Within r²SCAN, CaSeO$_{4}$ (Cmce, no. 64) is found to have a heat of formation of -1.81 eV/atom. When CaSeO4 (phase not stated) is measured, the formation enthalpy is -265.25 kcal/mol (298 K).

Within r²SCAN, Sm$_{4}$EuNi$_{3}$C (P2$_{1}$/m, no. 11) (remark: 4f moments left out; the magnetic order is undecided) is found to have a total magnetic moment per atom of 0.00 μ_B/atom.

BaAl2Si2O8 (P-3) was studied in HSE, where its calculated lowest direct bandgap equals 6.92 eV.

TlCuFe2Se2S2 (P2) was studied in r²SCAN, where its heat of formation equals -0.47 eV/atom.

ScAlTiO$_{5}$ (Pnma, no. 62) was studied in PET-MAD, harmonic, on a structure that the potential relaxed and DFT didn't, where its lowest zone-center optical phonon frequency (MLIP, imaginary shown as negative) equals 67 cm-1, its maximum phonon frequency at Γ from a machine-learned interatomic potential (no NAC) equals 898 cm-1, its minimum phonon frequency over cell-doubling q-points with a machine-learned interatomic potential (negative values denote imaginary frequencies) equals 46 cm-1, its MLIP minimum phonon frequency ω$_{min}$ (negative if imaginary, otherwise 0) equals 0 cm-1, its upper limit of the phonon spectrum predicted by an ML potential equals 928 cm-1 and its average vibrational frequency calculated with a machine-learned force field equals 413 cm-1.

Within r²SCAN, Ti2VN4 (Fd-3m) is found to have a total magnetic moment per atom of 0.00 μ_B/atom.

A (20$\bar{1}$)-oriented surface of Sc$_{2}$SnSb$_{2}$S$_{8}$ (C2/m, no. 12) was studied in r²SCAN+rVV10, where its surface energy equals 0.33 J m⁻².

NiF$_{3}$ (C2/c, no. 15) was studied in r²SCAN+U, where its volume equals 10.7 Å³ per atom.

Within r²SCAN, quasi-harmonic to first order, TiMo$_{3}$B$_{8}$ (P2$_{1}$/m, no. 11) is found to have a direction-averaged linear expansion coefficient α$_{L}$(300 K) computed with the r2SCAN functional of 5.7 ppm/K, a mean linear CTE (300–1000 K, r2SCAN) of 7.5 ppm/K, a r2SCAN-calculated mean Grüneisen constant at 300 K of 1.67 and a thermal pressure coefficient αK_T at 300 K calculated with r²SCAN of 5.02 MPa/K.

Within HSE, La2Tc3O9 (C2/c) is found to have a calculated energy gap of 1.56 eV.

Within r²SCAN+U+rVV10, Zn$_{2}$FeTa$_{2}$O$_{8}$ (C2/c, no. 15) is found to have a D$_{calc}$ of 7.68 g/cm3 and an energy above the convex hull of competing phases of 9 meV per atom.

Within r²SCAN, Fe3Ni2N (C2/m) is found to have a total magnetic moment per atom of 1.55 μ_B/atom.

Within r²SCAN, perovskite YScO$_{3}$ is found to have a G of 89 GPa and an E-modulus of 230 GPa.

Sn3O5 (Immm) was studied in r²SCAN+rVV10, where its total magnetic moment per atom equals 0.00 μ_B/atom.

The (10-10) surface of Ti2MoFe6 (P-62m) was studied in r²SCAN, where its surface energy equals 2.59 J m⁻².

Within r²SCAN, TiFeAl (Imma, no. 74) is found to have a calculated energy gap of 0.00 eV.

CuNiO$_{2}$ (C2/m, no. 12) was studied in r²SCAN+U, where its heat of formation equals -1.01 eV/atom.

YCoGaTe5 (C2/m) was studied in r²SCAN+rVV10 (remark: the magnetic order is undecided), where its FM stabilisation energy against the most favourable competing order equals -2 meV per magnetic atom.

CoZn$_{2}$Si (P1, no. 1) was studied in r²SCAN, where its volume equals 12.4 Å³ per atom.

Within r²SCAN+rVV10, FeS (P4$_{2}$/mnm, no. 136) is found to have a volume of 18.6 Å³ per atom. As measured, FeS (P-62c) has a volume of 15.10 Å³/atom (diffraction).

Within r²SCAN+rVV10, Cu(OH)Br (P-1) is found to have a heat of formation of -0.74 eV/atom.

Within r²SCAN+rVV10, Zn2AlO2(AsO4) (Cm) is found to have a total magnetic moment per atom of 0.00 μ_B/atom.

Within r²SCAN, Ti2SiN4 (R-3) is found to have a heat of formation of -1.40 eV/atom.

SiO$_{2}$ (I$\bar{4}$2d, no. 122) was studied in r²SCAN, where its G equals 80 GPa and its E-modulus equals 213 GPa. In experiments on SiO2 (amorphous, fused quartz), the Young's modulus is 73 GPa. In experiments on SiO2 (amorphous, glass), the shear modulus is 31 GPa.